compound, space group, case, functional, remark, result, observed
Tl3HSe2O8, C2/m, -, DFT-r2SCAN, -, hole mass (at 9° from the normal to the bc plane) 2.3 m_e; hole mass (along b) 2.6 m_e; hole mass (at 9° from c) 3.7 m_e, -
tetragonal distrontium iridium tetroxide, "I4/mmm, #139", -, DFT-r2SCAN, -, unscreened plasma energy of free electrons 2.68 eV; least unscreened plasma energy over polarisations 0.19 eV; lowest plasmon 1.48 eV; width of clear window above plasmon 0.93 eV; sunlight absorbed by an opaque piece 71 %; daylight through a 10 nm film 91 %, -
tetragonal intermetallic FeCoAl2, "I4/mmm, #139", -, DFT-r2SCAN, -, volume 11.9 Å³ per atom, -
rhombohedral KCeTe2 (potassium cerium telluride), "R-3m, #166", -, r²SCAN+rVV10, -, net magnetic moment 0.00 μB per atom, -
tetragonal intermetallic TaPt12Al3, "P4/mmm, #123", -, DFT-r2SCAN, -, interband ε2 (3 eV) 20; interband ε2 (5 eV) 7.1, -
rhombohedral intermetallic Sr2Pd5Au12, "R-3m, #166", -, DFT-r2SCAN, -, permittivity at 633 nm (ε1) -3.4; permittivity at 633 nm (ε2) 17, -
tetragonal Cs2CdCrCl6 (cesium cadmium chromium chloride), "I4/mmm, #139", -, r²SCAN+U+rVV10, -, mean electron effective mass 0.69 electron masses, -
trigonal TbInSnCl6 (terbium indium tin chloride), "P312, #149", -, r²SCAN+rVV10, -, volume 31.8 Å³ per atom, -
trigonal CrAm6Si2S14, "P3, #143", -, DFT-r2SCAN, -, states at the Fermi level 0.46 per eV per atom, -
monoclinic C6H4Cl2O2, "P2_1/c, #14", -, r²SCAN+rVV10, -, volume 11.6 Å³ per atom, "volume = 12.42 Å³/atom (296 K, diffraction)"
orthorhombic intermetallic ScHfNi2Ga4, "Amm2, #38", -, DFT-r2SCAN, -, elastic constant (C11) 208 GPa; elastic constant (C12) 124 GPa; elastic constant (C13) 74.3 GPa; elastic constant (C22) 246 GPa; elastic constant (C23) 63.8 GPa; elastic constant (C33) 255 GPa, -
orthorhombic chromium(III) arsenate, "Cmcm, #63", -, r²SCAN+U, -, electron mass (along a) 0.92 m_e; electron mass (along b) 1.1 m_e; electron mass (along c) 1.2 m_e, -
rhombohedral Tl4Dy3ScS8 (thallium dysprosium scandium sulfide), "R-3m, #166", -, r²SCAN+rVV10, 4f levels left out, theoretical band gap with spin-orbit coupling 1.28 eV, -
cubic Fr2NaCmI6, "Fm-3m, #225", -, r²SCAN+rVV10, -, formation energy -1.63 eV per atom, -
triclinic Cr2Am(P2O7)2, "P-1, #2", -, r²SCAN+U shifted to the HSE06 gap, -, refractive index at long wavelengths 1.84; electronic permittivity 3.38; refractive index at 589 nm 1.75; birefringence at long wavelengths 0.162; birefringence at 589 nm 0.449; onset of direct absorption at 1 per μm 1.82 eV, -
monoclinic Fe2Ti2O7 (iron titanium oxide), "C2/m, #12", -, r²SCAN+U, -, gap slope with pressure 7.8 meV/GPa; theoretical gap slope with log volume -1.18 eV; theoretical least direct gap slope with log volume -1.29 eV; log moment slope with log volume 0.06; hydrostatic bulk modulus 151 GPa, -
Mg2MnRhAs2, Ibam, -, DFT-r2SCAN, -, elastic constant (C11) 151 GPa; elastic constant (C12) 72.6 GPa; elastic constant (C13) 48.8 GPa; elastic constant (C22) 163 GPa; elastic constant (C23) 55.7 GPa; elastic constant (C33) 144 GPa, -
tetragonal La2Pd4InP3 (lanthanum palladium indium phosphide), "P-4m2, #115", -, DFT-HSE06, -, theoretical band gap 0.00 eV, -
monoclinic intermetallic YNi3Cu9, "C2/m, #12", -, DFT-r2SCAN, -, unscreened plasma energy of free electrons 4.30 eV; least unscreened plasma energy over polarisations 4.16 eV; plasmonic quality −ε1/ε2 at 633 nm 0.36; sunlight absorbed by an opaque piece 33 %; daylight through a 10 nm film 23 %; width of hyperbolic range 0.00 eV, -
cubic gadolinium dodecaboride, "Fm-3m, #225", -, DFT-r2SCAN, -, nearest neighbours (B–B) 1.73 Å; nearest neighbours (Gd–B) 2.79 Å, -
NbNi15Sn4, P4/mmm, 119Sn Mössbauer spectrum, DFT-r2SCAN, -, mean isomer shift against CaSnO3 or SnO2 1.38 mm/s, -
monoclinic Sr3Ge2As4, "C2/c, #15", -, r²SCAN+rVV10 shifted to the HSE06 gap, -, refractive index at 589 nm (along b) 3.69; refractive index at 589 nm (at 60° from c) 3.83; refractive index at 589 nm (at 28° from a) 3.93, -
monoclinic TlAuUTe3 (thallium gold uranium telluride), "P2_1/m, #11", -, r²SCAN+rVV10, -, net magnetic moment 0.35 μB per atom, -
monoclinic CsRbBe2As2 (cesium rubidium beryllium arsenide), "Cm, #8", -, r²SCAN+rVV10, -, quadrupole coupling size (Rb) 9.04 MHz; highest NQR line (Rb) 4.54 MHz, -
orthorhombic intermetallic Co6Ni5Ir, "Cmmm, #65", -, DFT-r2SCAN, -, states at Fermi level with spin-orbit coupling 0.77 per eV per atom; cohesive energy with spin-orbit coupling 4.75 eV/atom, -
triclinic BaSr2Ge3S9, "P-1, #2", -, r²SCAN+rVV10, -, theoretical least direct gap 2.73 eV, -
cubic MnSb3 (manganese antimonide), "Im-3, #204", -, r²SCAN+rVV10, -, mean Bader charge (Mn) 0.61 e; mean Bader charge (Sb) -0.20 e, -
VNiGa2, P4/mmm, -, DFT-r2SCAN, -, permittivity at 633 nm (ε1) 2.9; permittivity at 633 nm (ε2) 31, -
rhombohedral intermetallic Pd2PtAu, "R-3m, #166", -, DFT-r2SCAN, -, formation energy -0.04 eV per atom, -
La3Sb3N, C2/m, -, r²SCAN+rVV10, -, field gradient Vzz (N) 0.80 ×10²¹ V/m²; field gradient's asymmetry (N) 0.74; quadrupole coupling size (N) 0.396 MHz; highest NQR line (N) 0.370 MHz, -
hexagonal intermetallic Co3Ni, "P-6m2, #187", -, DFT-r2SCAN, -, mean interband ε2 from 800 to 2500 nm 32, -
SmTiGe, P4/nmm, -, DFT-r2SCAN, -, interband ε2 (3 eV) 11; interband ε2 (5 eV) 8.9, -